Computed values

crystal	space group	system	theory	remark	calculated band gap [eV]	experiment
Mg3In2Ga	-	(010) film, about 14 Å thick ({110} on the underlying tetragonal axes), with Pb for the outermost Ga	HISS	-	0.0	-
(110) ZrNbMn₂ surface	#225	film thickness 6.5 Å	HSE06	-	0.0	-
Y₂CBr₂	#166	-	r2SCAN+D3(BJ)	-	1.2	-
rock-salt SrO	Fm-3m	-	WC	-	3.2	band gap = 5.7 eV
VH₄O₂I₂	#12	-	DD-r2SCANH	-	5.1	-
CeSb	Fm-3m	-	HSE06	-	0.0	band gap = 0 eV (a metal, no gap)
(110) TiW₃ surface	#225	film thickness 11.1 Å	HSE06	-	0.0	-
SiSn	Pmna	(100) surface, 8.3 Å film, hydrogen-capped	HSE06	-	1.3	-
(010) Sc₂ZrCoCu₂Al₃ surface	#38	film thickness 17.0 Å	HISS	-	0.0	-
(0001) Ti₃In₂ surface	#166	film thickness 9.8 Å	r2SCAN	-	0.0	-
Au₈ZnAl₂	#2	-	HSE06	-	0.0	-
NiGeP3	Cc	-	HSE06	-	0.0	-
(010) La₂NiAgZn surface	#11	film thickness 4.5 Å	HSE06	-	0.0	-
Mg₄Sc₅Rh	#123	-	HSE06	-	0.0	-
(110) MgMnRhPt surface	#216	film thickness 8.6 Å	HSE06	-	0.0	-
Sc₃Te₄	#12	-	LDA	-	0.0	-
(11-20) Cd₄ZnS₄Te surface	#160	film thickness 8.3 Å	r2SCAN	-	1.9	-
Li₂TeS₃	#14	-	rMS-RPBEl	doubtful: the result may owe much to the strain of another method's geometry	0.8	band gap = 1.95 eV (powder, diffuse reflectance)
Y3Sc2InN6	Cmmm	-	HSE06	-	1.5	-
Sr₄Ni₂Pt₆Si₃Ge₅	#42	-	HSE06	-	0.0	-
BaSr₄O₅	#12	-	r2SCAN+D4	-	3.4	-
Zr₂TiPd₃GeSi₂	#44	-	PBEsol	-	0.7	-
Sc3Rh2PdGa3	P-62m	-	r2SCAN	-	0.0	-
(001) CoNi₂ surface	#71	film thickness 14.7 Å	HISS	-	0.0	-